Measurements on ZnSe (F-43m) find a band gap of 2.8 eV (cubic). Calculations on zinc monoselenide (ZnSe) with DFT-r2SCAN yield a calculated band-gap energy of 1.87 eV. With DFT-PBEsol, we obtain for rhombohedral AlBiFe2O6 (aluminum bismuth iron oxide) (R3) a unit cell dimension a of 5.198 angstrom, a unit-cell edge length c of 13.86 angstrom, a density of 6.815 g/cm3 and a mean NN distance of 1.965 angstrom. With DFT-PBE, we obtain for orthorhombic intermetallic RuCoPdNi (Pmmm) (+3% biaxial strain in the (001) plane) a volume per atom of 13.4 Å³/atom. With LAK, we obtain for SnGe (P-6m2) an electronic DOS in a window of about ±0.2 eV centered on the Fermi energy of 0.010 states/eV per atom. When Nb3Ga (Pm-3n) is measured, the volume is 17.21 Å³/atom (diffraction). Calculations on A15 Nb3Ga (Pm-3n) with DFT-PBEsol yield a volume per atom of 16.8 Å³/atom. Calculations on rhombohedral ordered PbHg3Se0.5S0.5Te3 (R3m) with DFT-PBEsol yield a formation enthalpy of -0.12 eV/atom. With DFT-PBE, we obtain for monoclinic intermetallic Co2Pt2PdNi (C2/m) (-1% biaxial strain in the (001) plane) an electronic DOS in a window of about ±0.2 eV centered on the Fermi energy of 1.084 states/eV per atom, a spin polarisation near the Fermi level of -59.21 %, a maximum atom-resolved spin moment of 1.932 Bohr magnetons, an energy relative to the unstrained structure of 2.869 meV per atom and a mean in-plane stress σ∥ (positive = tensile) of -3.433 GPa. With PBE+D3(BJ), we obtain for orthorhombic ScB7N8 (Cmm2) a harmonic mean of the directional hole effective masses of 1.951 mₑ. In experiments on unstrained Ba2YNbO6 (Fm-3m), the band gap is 3.8 eV (powder, diffuse reflectance). Calculations on double perovskite barium yttrium niobate (+1.5% biaxial strain in the (001) plane) with DFT (LDA) yield a calculated band-gap energy of 2.70 eV. Calculations on orthorhombic ordered CdS0.5Se0.5 (Amm2) with rVV10 (remark: doubtful) yield an electronic DOS in a window of about ±0.2 eV centered on the Fermi energy of 0.057 states/eV per atom. Calculations on tetragonal Sr2HfSnO6 (strontium hafnium tin oxide) (P4/mcc) with DFT-PBEsol yield a formation enthalpy of -2.93 eV/atom. Calculations on trigonal Ga4N3P (P3m1) with DFT-PBEsol yield a formation enthalpy of -0.38 eV/atom. In experiments on NbNi3 (γ'' (body-centred tetragonal), I4/mmm) at ambient pressure, a = 3.624, c = 7.406 Å. Calculations on NbNi3 (I4/mmm) (at 6 GPa) with DFT-PBEsol yield a unit cell dimension a of 3.562 angstrom, a unit-cell edge length c of 7.328 angstrom, a density of 9.606 g/cm3, a mean NN distance of 2.519 angstrom and a mean bond length between the Nb site and its 12 nearest neighbours of 2.543 angstrom. Calculations on rhombohedral ordered Si3.5Ge1.5C2 (R3m) (-0.75% biaxial strain in the (0001) plane) with DFT-PBE yield a unit cell dimension a of 3.281 angstrom, a unit-cell edge length c of 63.17 angstrom, a density of 3.913 g/cm3, a mean NN distance of 2.009 angstrom, a shortest Ge–neighbor distance in the first coordination shell of 2.306 angstrom and a distance from germanium to the furthest atom in its first coordination sphere of 2.421 angstrom. Calculations on monoclinic Hg3S2Se (C2) with MACE-MPA-0+D3(BJ) (machine-learned potential) yield a B0 of 26 GPa. With HSE06@PBE, we obtain for trigonal ordered WSe1.5Te0.5 (P3m1) (-3% uniaxial strain along [11-20], other dimensions held) a calculated direct band gap of 1.845 eV. Calculations on monoclinic ordered In0.625Ga0.375 (C2/m) with DFT-PBEsol yield a unit cell dimension a of 10.58 angstrom, a unit-cell edge length b of 6.623 angstrom, a unit-cell edge length c of 6.339 angstrom, a density of 7.104 g/cm3, a mean NN distance of 3.120 angstrom and an angle β between the conventional lattice vectors a and c of 124.5 deg. With PET-OMat-S (machine-learned potential), we obtain for HfZrO4 (Pmmn) (+1.6% uniaxial strain along [001], other dimensions held) an energy relative to the unstrained structure of 2.299 meV per atom and a uniaxial stress (tension positive) of 3.876 GPa. Calculations on Ga8PAs6Sb (Pmm2) with r2SCAN+rVV10 yield a calculated band-gap energy of 0.78 eV. With SevenNet-l3i5+D3(BJ) (machine-learned potential), we obtain for trigonal ordered WSe0.5Te1.5 (P3m1) (-2.4% biaxial strain in the (0001) plane) an energy relative to the unstrained structure of 14.06 meV per atom and a mean in-plane stress σ∥ (positive = tensile) of -4.133 GPa. Calculations on monoclinic ordered InAs0.25P0.75 (Pm) with PET-OMAD-S (machine-learned potential) yield a volume per atom of 26.1 Å³/atom. Calculations on orthorhombic anhydrous cadmium sulfate (CdSO4) (Cmcm) with DFT-PBEsol yield a static k value of 9.5. With DFT-PBEsol, we obtain for In6P5As (Cm) (-1% uniaxial strain along [001]) a distance from arsenic to the furthest atom in its first coordination sphere of 2.611 angstrom and an average strain perpendicular to the loading direction of 0.286 %. As measured, In2S3 (I41/amd) has an electronic permittivity of 6.5. As measured, In2S3 (γ, P-3m1) has a refractive index of 3.06 (300 K, As-doped). Calculations on rhombohedral diindium trisulfide (In2S3) (R-3m) with PBE+D3(BJ) (remark: doubtful) yield an average electronic part of the relative permittivity of 9.055 and a direction-averaged n(0) of 3.009.